{"formula": "h-BN", "sg": "P63/mmc", "case": "+0.8% uniaxial strain along [1-100]", "experiment": "unstrained BN (hexagonal, AA' stacking, P63/mmc): highest zone-centre phonon = 1367 cm⁻¹ (infrared spectroscopy)", "xc": "rev-vdW-DF2", "remark": "without LO-TO splitting", "ω_max(Γ) [cm⁻¹]": 1335}
{"formula": "α-Zr", "sg": "P63/mmc", "case": "+2.25% shear strain between [0001] and [1-100]", "xc": "DFT-PBEsol", "remark": "without LO-TO splitting", "ω_max(Γ) [cm⁻¹]": 168}
{"formula": "CaZn3O4", "sg": "C2/m", "xc": "DFT (LDA)", "remark": "without LO-TO splitting", "ω_max(Γ) [cm⁻¹]": 540}
{"formula": "Hg2AsF", "sg": "R3m", "xc": "PET-MAD-S 1.6 (machine-learned potential)", "remark": "without LO-TO splitting", "ω_max(Γ) [cm⁻¹]": 213}
{"formula": "SnSi2Ge3", "sg": "Imm2", "case": "+1% [001] uniaxial strain, lateral dimensions fixed", "xc": "SevenNet-0 (machine-learned potential)", "remark": "without LO-TO splitting", "ω_max(Γ) [cm⁻¹]": 332}
{"formula": "CoNiAl2", "sg": "P4/mmm", "case": "+2.4% (100) biaxial strain, out-of-plane dimension fixed", "xc": "DFT-PBEsol", "remark": "without LO-TO splitting", "ω_max(Γ) [cm⁻¹]": 353}
{"formula": "In2AlGaP3As", "sg": "Pmm2", "case": "at a pressure of 2 GPa", "xc": "DFT-PBE", "remark": "without LO-TO splitting", "ω_max(Γ) [cm⁻¹]": 396}
{"formula": "Pb2SbTaO6", "sg": "Amm2", "xc": "MACE-MPA-0 (machine-learned potential)", "remark": "doubtful: it relaxed to a cell whose proportions differ from the given one's by over 8%; without LO-TO splitting", "ω_max(Γ) [cm⁻¹]": 763}
{"formula": "TiIn", "sg": "P4/mmm", "xc": "PET-OMat-S (machine-learned potential)", "remark": "without LO-TO splitting", "ω_max(Γ) [cm⁻¹]": 228}
{"formula": "AuCuNiSn", "sg": "Pmm2", "xc": "PET-OMat-S (machine-learned potential)", "remark": "without LO-TO splitting", "ω_max(Γ) [cm⁻¹]": 205}
{"formula": "zirconium(IV) selenide (ZrSe2)", "case": "2D sheet, uniaxial strain of +1.2% parallel to the shortest primitive vector", "xc": "DFT-PBEsol", "remark": "without LO-TO splitting", "ω_max(Γ) [cm⁻¹]": 254}
{"formula": "germanium(II) iodide (GeI2)", "case": "2D sheet", "xc": "revPBE", "remark": "without LO-TO splitting", "ω_max(Γ) [cm⁻¹]": 171}
{"formula": "BaCeNCl3", "sg": "Ima2", "xc": "PET-OMat-S (machine-learned potential)", "remark": "without LO-TO splitting", "ω_max(Γ) [cm⁻¹]": 608}
{"formula": "zirconium disulphide (ZrS2)", "case": "2D sheet", "xc": "PET-OMAD-S (machine-learned potential)", "remark": "without LO-TO splitting", "ω_max(Γ) [cm⁻¹]": 337}
{"formula": "elemental silicon (Si)", "sg": "Ia-3", "experiment": "Si (diamond, Fd-3m): highest zone-centre phonon = 521 cm⁻¹ (Raman scattering)", "xc": "SCC-DFTB (tight binding)", "remark": "without LO-TO splitting", "ω_max(Γ) [cm⁻¹]": 468}
{"formula": "VAl", "sg": "P-6m2", "case": "on the lattice of TiAl", "xc": "DFT-PBEsol", "remark": "without LO-TO splitting", "ω_max(Γ) [cm⁻¹]": 270}
{"formula": "GeSi3", "sg": "P3m1", "case": "(0001) biaxial strain, ε = +1.2%", "experiment": "Si0.75Ge0.25 (diamond-type random alloy, Fd-3m): highest zone-centre phonon = 502 cm⁻¹ (film, 300 K, Raman scattering)", "xc": "DFT-PBE", "remark": "without LO-TO splitting", "ω_max(Γ) [cm⁻¹]": 471}
{"formula": "Bi2Te3", "case": "sheet", "xc": "DFT-PBEsol", "remark": "without LO-TO splitting", "ω_max(Γ) [cm⁻¹]": 147}
{"formula": "HfNi2", "sg": "Fd-3m", "case": "constrained to the HfZn2 lattice", "xc": "DFT-PBEsol", "remark": "without LO-TO splitting", "ω_max(Γ) [cm⁻¹]": 241}
{"formula": "SrAgAs", "sg": "P6_3/mmc", "xc": "DFT-PBE", "remark": "without LO-TO splitting", "ω_max(Γ) [cm⁻¹]": 169}
{"formula": "SnGeSe2", "sg": "Pmc21", "xc": "r2SCAN+rVV10", "remark": "without LO-TO splitting", "ω_max(Γ) [cm⁻¹]": 223}
{"formula": "SiGe", "sg": "Pmma", "experiment": "Si0.5Ge0.5 (diamond-type random alloy, Fd-3m): highest zone-centre phonon = 490 cm⁻¹ (film, 300 K, Raman scattering)", "xc": "DFT (LDA)", "remark": "without LO-TO splitting", "ω_max(Γ) [cm⁻¹]": 486}
{"formula": "TiVC2", "sg": "Pmmm", "xc": "DFT-PBEsol", "remark": "without LO-TO splitting", "ω_max(Γ) [cm⁻¹]": 680}
{"formula": "alpha-moly disilicide", "sg": "I4/mmm", "experiment": "highest zone-centre phonon = 440 cm⁻¹ (Raman scattering)", "xc": "DFT (LDA)", "remark": "without LO-TO splitting", "ω_max(Γ) [cm⁻¹]": 445}